cubic sodium antimony hexafluoride (space group Fm-3m) / WC / mean electron mass: 0.96 m_e
cubic Rb2SiH6 (space group Fm-3m), (111) in-plane biaxial strain of -3%, no out-of-plane cell relaxation / PBEsol / mean electron mass: 0.42 m_e
rhombohedral MoLu6O12 (space group R-3), uniaxial strain ε = -3% along [0001] / r2SCAN (remark: doubtful) / mean electron mass: 4.23 m_e
monoclinic Nb4Li4SO7 (space group Cm), +1.5% (001) biaxial strain / BEEF-vdW (remark: doubtful) / mean electron mass: 2.76 m_e
orthorhombic PbH3Br (space group Cmc2_1) / PBEsol+D3(BJ) / mean electron mass: 0.26 m_e
rhombohedral AuCa2O2Cl (space group R-3m), +1% (0001) biaxial strain / r2SCAN / mean electron mass: 0.58 m_e
triclinic C22H10Cl4N2 (space group P-1), at a pressure of 3 GPa / optB88-vdW / mean electron mass: 1.46 m_e
orthorhombic CsO2Cl (space group Cmcm), -3% (100) biaxial strain / HSE06 / mean electron mass: 0.74 m_e
tetragonal GeSiO4 (space group P-42_1m), (001) in-plane biaxial strain of +1.6%, no out-of-plane cell relaxation / AM05 / mean electron mass: 0.34 m_e
C3H3IO2 (space group Cmce), at 1.5 GPa / HSE06+D3(BJ) / mean electron mass: 1.63 m_e
NaLuAg2Cl6 (space group R3), at 6 GPa / r2SCAN / mean electron mass: 0.43 m_e
RaSb2O6 (space group P-31m) / MGGAC / mean electron mass: 0.41 m_e
hexagonal RhAuO2 (space group P6_3/mmc) / LDA / mean electron mass: 0.55 m_e
orthorhombic AlInS2Se (space group Cmc2_1) / LMBJ / mean electron mass: 0.43 m_e
monoclinic CdZn2Pb3S3Se3 (space group Cm) / r2SCAN (remark: doubtful) / mean electron mass: 0.96 m_e
hexagonal SrRbSb (space group P6_3/mmc) / PBEsol / mean electron mass: 0.36 m_e
tetragonal CrPbLi2O4 (space group I-42m) / r2SCAN (remark: doubtful) / mean electron mass: 1.40 m_e
hexagonal TlBa2PCl2 (space group P-6m2), +3% (0001) biaxial strain / MS2 / mean electron mass: 0.42 m_e
monoclinic Ga2ZnCu2S5 (space group Cm), +2.4% (010) biaxial strain / r2SCAN / mean electron mass: 0.16 m_e
orthorhombic MgLi2F4 (space group Cmmm) / r2SCAN / mean electron mass: 0.67 m_e
tetragonal scheelite bismuth vanadium tetraoxide, uniaxial strain ε = -3% along [001] / HSE06 / mean electron mass: 1.09 m_e
rhombohedral ZnHg2MgSe4 (space group R3m) / r2SCAN / mean electron mass: 0.05 m_e
rhombohedral ScRbTe2 (space group R-3m) / LDA / mean electron mass: 0.53 m_e
rhombohedral Al3GaInSb5 (space group R3m), -3% (0001) biaxial strain / PBEsol (remark: doubtful: the gap is so narrow that the bands may be inverted) / mean electron mass: 0.05 m_e
Hg2NI (space group P63/mmc) / r2SCAN / mean electron mass: 0.20 m_e
antifluorite magnesium methanide, -1.5% (001) biaxial strain / TASK / mean electron mass: 0.25 m_e
monoclinic Al7InAs7P (space group Cm), -3% (100) biaxial strain / PBEsol (remark: doubtful) / mean electron mass: 0.31 m_e
trigonal Ga7InSe7S (space group P3m1), at a pressure of 3 GPa / r²SCAN+D3(BJ) / mean electron mass: 0.36 m_e
beta-tridymite SiO2 (space group P63/mmc), +1.5% shear strain between [11-20] and [0001] / PBEsol+D3 / mean electron mass: 2.31 m_e; vs measured: SiO2 (amorphous): electron mass 0.5 m_e (film, tunnelling effective mass, thermally grown thin oxide, Fowler-Nordheim tunnelling)
wurtzite indium monophosphide, [0001], [1-100] shear strain component = +1.5% / r²SCAN+D3(BJ) / mean electron mass: 0.08 m_e; vs measured: InP (P63mc): electron mass 0.078 m_e (nanostructure, along c, magneto-photoluminescence up to 29 T)
monoclinic C18H8Se4 (space group P2_1/c), in the unit cell of C18H8S4 / rVV10 / mean electron mass: 2.68 m_e
tetragonal MoW3O12 (space group I4mm), at a pressure of 6 GPa / HSE06 (remark: doubtful) / mean electron mass: 0.27 m_e